DFT results

We ran TM on nickel silicide (NiSi) (Pmmn, orthorhombic) and found that its density of states within about 0.4 eV of the Fermi level is 0.270 states/eV per atom.

We ran r2SCAN meta-GGA on a neutral Mo vacancy (site 1 of 2) in Mo2Ru3Co3 (P-6m2) (24-atom cell) and found that its density of states within about 0.4 eV of the Fermi level is 0.942 states/eV per atom, its spin polarisation near the Fermi level is -29.83 %, its net spin moment of the cell is 14.1 μB and its largest spin moment on one atom is 1.723 μB.

We ran r²SCAN+SOC on a Nb_Ti center in titanium tungsten silicide (TiWSi) (Pnma, orthorhombic) (site fraction 1/8) and found that its density of states within about 0.4 eV of the Fermi level is 0.451 states/eV per atom.

When a Ti_Nb center (site 3 of 5) in tantalum niobium antimonide (TaNb12Sb3) (Pmmm, orthorhombic) (with 8.33% titanium) is calculated with TM, the density of states within about 0.4 eV of the Fermi level is 0.855 states/eV per atom.

When Cd substituting for Ga (2-fold site) in CoGa5 (I4/mcm) (1 in 20) is calculated with DFT-LDA, the density of states within about 0.4 eV of the Fermi level is 0.439 states/eV per atom.

When FePd7 intermetallic (Fm-3m, cubic) is calculated with vdW-DF-C09, the density of states within about 0.4 eV of the Fermi level is 1.289 states/eV per atom, the spin polarisation near the Fermi level is -28.42 % and the largest spin moment on one atom is 3.414 μB.

We ran HSEsol on a neutral N_i center in zirconium titanium silver nitride (ZrTi2AgN) (P4/mmm, tetragonal) (30-site supercell) and found that its density of states within about 0.4 eV of the Fermi level is 0.437 states/eV per atom.

We ran r²SCAN+SOC on a neutral Al_i center in LaPt3Al2 intermetallic (P6/mmm, hexagonal) (36-site supercell) and found that its density of states within about 0.4 eV of the Fermi level is 0.382 states/eV per atom.

We ran TM on a Pt_Si center (site 3 of 3) in β′-Mg9Si5 (site fraction 1/10) and found that its density of states within about 0.4 eV of the Fermi level is 0.250 states/eV per atom.

When a neutral C interstitial in ZrTaC2 (C2/m) (32-atom cell) is calculated with r2SCAN meta-GGA, the density of states within about 0.4 eV of the Fermi level is 0.237 states/eV per atom.

When a neutral Cr_Ir center (site 3 of 4) in Cr2Ir9Ni intermetallic (P4/mmm, tetragonal) (48-site supercell) is calculated with r2SCAN meta-GGA (remark: doubtful), the density of states within about 0.4 eV of the Fermi level is 0.828 states/eV per atom, the spin polarisation near the Fermi level is 20.60 %, the net spin moment of the cell is 7.325 μB and the largest spin moment on one atom is 2.463 μB.

We ran r²SCAN+D3(BJ) on a Ta_Nb center (6-fold site) in Nb2W2S7Te (Cm, monoclinic) (site fraction 1/8) (remark: doubtful: the cell's symmetry or starting geometry may have kept it from a lower structure) and found that its density of states within about 0.4 eV of the Fermi level is 0.465 states/eV per atom.

We ran r²SCAN+SOC on BaMg6Zn4 intermetallic (P-6m2, hexagonal) and found that its density of states within about 0.4 eV of the Fermi level is 0.384 states/eV per atom.

We ran DFT (PBEsol) on Hf2TiAl3 (P63/mmc) and found that its density of states within about 0.4 eV of the Fermi level is 0.908 states/eV per atom, its shear modulus (Hill average) is 72.55 GPa, its Young's modulus (Hill average) is 181.2 GPa, its elastic constant C11 is 223.3 GPa, its elastic constant C12 is 60.63 GPa and its elastic constant C13 is 78.01 GPa.

When barium yttrium manganese sulfide (BaYMnS4) (P2_1/m, monoclinic) is calculated with r2SCAN meta-GGA, the density of states within about 0.4 eV of the Fermi level is 0.233 states/eV per atom, the spin polarisation near the Fermi level is 99.65 % and the largest spin moment on one atom is 3.537 μB.

We ran HSE06 hybrid DFT on a Rh_Co center in MoIr2Co intermetallic (Cmcm, orthorhombic) (site fraction 1/8) and found that its density of states within about 0.4 eV of the Fermi level is 0.602 states/eV per atom.

We ran HSE06 hybrid DFT on Ag5InSn intermetallic (C2/c, monoclinic) and found that its density of states within about 0.4 eV of the Fermi level is 0.225 states/eV per atom.

We ran HSE06 hybrid DFT on a neutral V_W center (site 1 of 3) in W3ReS2Se6 (Pm, monoclinic) (24-site supercell) and found that its density of states within about 0.4 eV of the Fermi level is 0.340 states/eV per atom.

We ran DFT (PBEsol) on a neutral V_W center (site 3 of 3) in TaW7 intermetallic (P-4m2, tetragonal) (32-site supercell) and found that its density of states within about 0.4 eV of the Fermi level is 0.598 states/eV per atom.

When a Br_S center in 2H-NbS2 (with 6.25% bromine) is calculated with SG4 (remark: doubtful: the cells may differ in a second way, such as a distortion that only some of them made, so their differences needn't come from the stated change), the density of states within about 0.4 eV of the Fermi level is 0.580 states/eV per atom.

We ran DFT (PBEsol) on a Li_Zn center in zirconium zinc antimonide (Zr5ZnSb3) (P6_3/mcm, hexagonal) (site fraction 1/4) and found that its density of states within about 0.4 eV of the Fermi level is 0.554 states/eV per atom.

We ran vdW-DF-cx on Mg3PtPd2Zn3 intermetallic (P-62m, hexagonal) and found that its density of states within about 0.4 eV of the Fermi level is 0.339 states/eV per atom.

When samarium nitride (SmN) (Fm-3m, cubic) is calculated with optB86b-vdW+U, the density of states within about 0.4 eV of the Fermi level is 1.848 states/eV per atom, the spin polarisation near the Fermi level is 98.24 % and the largest spin moment on one atom is 5.009 μB. In the lab, it shows an ordered moment of 0.035 μB (for Sm).

When a neutral V_Sn center in lanthanum tin antimonide (La6SnSb) (P4/mmm, tetragonal) (32-site supercell) is calculated with HSE06 hybrid DFT, the density of states within about 0.4 eV of the Fermi level is 1.021 states/eV per atom.

We ran HSE06 hybrid DFT on a N_C center in titanium vanadium carbide (TiV2C2) (Immm, orthorhombic) (with 25% nitrogen) and found that its density of states within about 0.4 eV of the Fermi level is 0.287 states/eV per atom.

We ran r²SCAN+rVV10 on Mn3Al9Ga (C2/m) (middle pair) and found that its density of states within about 0.4 eV of the Fermi level is 0.393 states/eV per atom, its spin polarisation near the Fermi level is -14.11 %, its net spin moment of the cell is 10.75 μB and its largest spin moment on one atom is 2.124 μB.

When antiperovskite Fe3PtN is calculated with DFT (PBEsol), the density of states within about 0.4 eV of the Fermi level is 0.864 states/eV per atom, the spin polarisation near the Fermi level is -53.11 % and the largest spin moment on one atom is 2.311 μB.

We ran r²SCAN+SOC on an In_Ga center in calcium gallium oxide (Ca3GaO) (Pm-3m, cubic) (site fraction 1/8) and found that its density of states within about 0.4 eV of the Fermi level is 0.512 states/eV per atom.

When Ta substituting for Ti in TiNbCo4Al2 (P-4m2) (1 in 4) is calculated with HSE12s, the density of states within about 0.4 eV of the Fermi level is 0.600 states/eV per atom.

We ran r²SCAN+SOC on a W_Ta center in Ta2Pd3 intermetallic (I4/mmm, tetragonal) (site fraction 1/10) and found that its density of states within about 0.4 eV of the Fermi level is 0.654 states/eV per atom.

We ran DFT (PBEsol) on a neutral V_Ba center in barium cobalt silicide (BaCoSi) (P4/nmm, tetragonal) (24-site supercell) and found that its density of states within about 0.4 eV of the Fermi level is 0.714 states/eV per atom, its spin polarisation near the Fermi level is 1.02 % and its largest spin moment on one atom is 0.059 μB.

We ran r2SCAN meta-GGA on a Co_Ni center in YNiIn2 intermetallic (Cmcm, orthorhombic) (site fraction 1/8) and found that its density of states within about 0.4 eV of the Fermi level is 0.480 states/eV per atom.